Calculated properties

According to DFT (r2SCAN), Li2AgBiS4 [I-42m] (remark: without LO-TO splitting) has a top optical phonon of 386 cm-1.

At the MACE-MPA-0 (machine-learned potential) level, VNi2Si2 [I4/mmm] (remark: without LO-TO splitting) shows a top optical phonon of 522 cm-1.

According to DFT-PBEsol, ScAl2Si2 [P-3m1] (remark: without LO-TO splitting) has a top optical phonon of 392 cm-1.

At the DFT (r2SCAN) level, MgCdSSe [Pmc2_1] (remark: without LO-TO splitting) shows a top optical phonon of 343 cm-1.

At the hybrid DFT (HSE06) level, alpha-strontium metasilicate [C2/c] (+0.8% biaxial strain in the (100) plane) (remark: without LO-TO splitting) shows a top optical phonon of 1149 cm-1.

According to DFT (r2SCAN), Sr4GeSn [R-3m] (remark: without LO-TO splitting) has a top optical phonon of 128 cm-1.

At the DFT-PBEsol level, InAl3P3As [P3m1] (remark: without LO-TO splitting) shows a top optical phonon of 447 cm-1.

According to DFT-PBEsol, zinc-blende beryllium selenide [F-43m] (+3% shear strain between [001] and [110]) (remark: without LO-TO splitting) has a top optical phonon of 520 cm-1. In experiments on BeSe (F-43m), the highest zone-centre phonon is 501 cm⁻¹ (film, Raman scattering).